crystal, symmetry, system, experimental value, theory, volume [Å³/atom]
rhombohedral GaBSb2, No. 160, -, -, PET-OMat-S (machine-learned potential), 23.8
orthorhombic ScAgZn6, No. 38, -, -, PET-OMat-S (machine-learned potential), 16.3
monoclinic Cu4AlInS6, No. 8, -, -, DFT (PBEsol), 18.5
orthorhombic Mo2CrSi6, No. 21, -, -, r2SCAN meta-GGA, 12.8
tetragonal ZrNiZnSi2, No. 119, -, -, r2SCAN+rVV10, 14.2
cubic CuInSn, No. 216, -, -, r2SCAN meta-GGA, 21.3
Hf2TeSeH2Br2, Pm, -, -, SevenNet-l3i5+D3(BJ) (machine-learned potential), 18.9
trigonal Zn4S2SeTe, No. 156, uniaxial strain ε = -2% along [0001], -, r2SCAN meta-GGA, 22.3
K2CuAuCl6, I4/mmm, +1.5% biaxial strain in the (001) plane, -, r2SCAN meta-GGA, 26.3
cubic AgAl, No. 198, -, AgAl (R-3m): volume = 17.18 Å³/atom (diffraction), HISS+SOC, 16.8
tetragonal CrGaAl2, No. 139, -, -, PET-OMat-S (machine-learned potential), 14.5
Mg2Pt2Si3, C2/m, -, -, PET-OMat-S (machine-learned potential), 16.2
tetragonal NaLaTi2O6, No. 123, uniaxial strain ε = +0.8% along [110], -, MACE-MPA-0 (machine-learned potential), 12.0
tetragonal AgAlTiSe4, No. 82, -, -, r2SCAN meta-GGA, 26.5
infinite-layer SrCuO2, -, -, -, r2SCAN meta-GGA, 13.2
hexagonal TiMoCo6, No. 187, pressurized to 4 GPa, -, DFT (PBEsol), 10.8